Calculated properties

3R-MoSSe was studied in PBE+D3(BJ), where its volume equals 18 Å³/atom.

Within r²SCAN, Zr2TaNb2N5 in R3m (remark: doubtful: it includes the strain energy of another functional's geometry) is found to have a formation energy per atom of -1.4 eV per atom.

ordered Rb0.4K0.6Cl in C2/m (+2.4% biaxial strain in the (010) plane, other dimensions held) was studied in PBEsol, where its directionally averaged hole effective mass (harmonic mean) equals 1.433 m_0, its energy difference ΔE with respect to the unstrained lattice equals 2.725 meV atom⁻¹ and its average of the two in-plane principal stresses (tension taken as positive) equals 1.026 GPa.

Within PBE, hexagonal zinc sulfide (+0.5% uniaxial strain along [0001]) is found to have a computed band-gap energy of 2.0 eV. In experiments on unstrained ZnS (2H, P63mc), the band gap is 3.91 eV (2 K, gap at Gamma).

Within PBE, a 2D sheet of ordered Cd0.5Zn0.5Cl2 is found to have a mean in-plane stiffness (2D Young's modulus) of 27.47 N/m.

Within rSCAN, Mg2PtPd in Fm-3m (+1% uniaxial strain along [111]) is found to have a computed band-gap energy of 0.0 eV.

tetragonal hafnium oxide was studied in revPBE (remark: without LO-TO splitting), where its highest optical phonon frequency at Γ equals 638 cm⁻¹. Measurements on HfO2 (monoclinic, P21/c) find a highest zone-centre phonon of 774 cm⁻¹ (highest Raman-active mode, Raman spectroscopy).

Within HSE06, BaPbTi2O6 in P4/mmm is found to have a computed band-gap energy of 3.1 eV.

A 2D sheet of Ba3ICl5 was studied in PBEsol, where its electron effective mass equals 0.54 m_0.

BaMn2Sb2 in I4/mmm was studied in PBE (remark: not the ground state), where its magnetic moment per atom equals 1.4 μ_B/atom.

PdS2 in Pbca (-2% uniaxial strain along [001]) was studied in PBE+D3(BJ), where its unit-cell edge length a equals 5.542 Å, its cell length b equals 5.600 Å, its length of lattice vector c equals 6.938 Å, its ρ equals 5.261 g/cm3 and its longest S–neighbour distance in the first coordination sphere equals 2.351 Å. Experimentally, PdS2 (Pbca) has a = 5.46, b = 5.541, c = 7.531 Å (powder, on the paper's own axes). Experimentally, unstrained PdS2 (Pbca) has a density of 4.91 g/cm³.

AlB2N3 in Cmc21 (+1.6% biaxial strain in the (010) plane) was studied in r²SCAN, where its unit-cell edge length a equals 2.767 Å, its cell length b equals 14.50 Å, its length of lattice vector c equals 4.432 Å, its ρ equals 3.385 g/cm3, its average nearest-neighbour interatomic distance equals 1.609 Å and its shortest center-to-vertex distance in the B coordination polyhedron equals 1.555 Å.

MnSnN2 in P3m1 (+0.75% biaxial strain in the (0001) plane) was studied in rev-vdW-DF2, where its strain perpendicular to the (0001) plane equals -0.256 %.

Within PBEsol, rubidium in Im-3m is found to have a unit-cell edge length a of 5.545 Å, a ρ of 1.665 g/cm3, an average nearest-neighbour interatomic distance of 4.802 Å, a shortest center-to-vertex distance in the Rb coordination polyhedron of 4.802 Å and a longest Rb–neighbour distance in the first coordination sphere of 4.802 Å. When it is measured, a = 5.71 Å (bcc, 298 K) and the density is 1.53 g/cm³ (cubic).

Within PBEsol, Mn2Co2N in Cmmm is found to have an electronic DOS in a window of about ±0.2 eV centered on the Fermi energy of 0.724 states/eV per atom, a near-EF spin polarization of 39.00 % and a largest on-site spin moment of 2.069 μ_B.

Within vdW-DF2, Sr3Ni2O5 in Immm (-1.2% biaxial strain in the (100) plane) is found to have a volume of 15 Å³/atom.